alpha-tungsten hexachloride; DFT-HSE06; formation energy: -0.89 eV per atom; vs experiment: formation enthalpy -603.2 kJ/mol
orthorhombic RbSb (P2₁2₁2₁, #19); DFT-r2SCAN; formation energy: -0.58 eV per atom; vs experiment: formation enthalpy -100 kJ/mol, or -0.5182 eV/atom (298.15 K, National Bureau of Standards selected value)
ulexite (NaCaB₅O₆(OH)₆·5H₂O); r2SCAN+D4; formation energy: -1.75 eV per atom
marcasite-type ruthenium diarsenide; optB86b-vdW; formation energy: -0.38 eV per atom
M'-yttrium tantalate (P2/c, #13); HSEsol; formation energy: -3.48 eV per atom; vs experiment: formation enthalpy -2067 kJ/mol (M' monoclinic, powder, 298 K, oxide melt solution calorimetry with literature oxide enthalpies)
B2 GaNi (Pm-3m, #221); DFT-PBE; formation energy: -0.35 eV per atom; vs experiment: formation enthalpy -89.81 kJ/mol (powder, 298 K, direct synthesis calorimetry)
hexagonal Sn₃Zr₅ (P6₃/mcm, #193); MACE-MPA-0 (a learned potential that was trained on PBE), at its own relaxed structure and not DFT's; formation energy: -0.57 eV per atom; vs experiment: formation enthalpy -0.7379 eV/atom (direct synthesis calorimetry)
cubic perovskite potassium cobalt trifluoride; r2SCAN0; formation energy: -3.01 eV per atom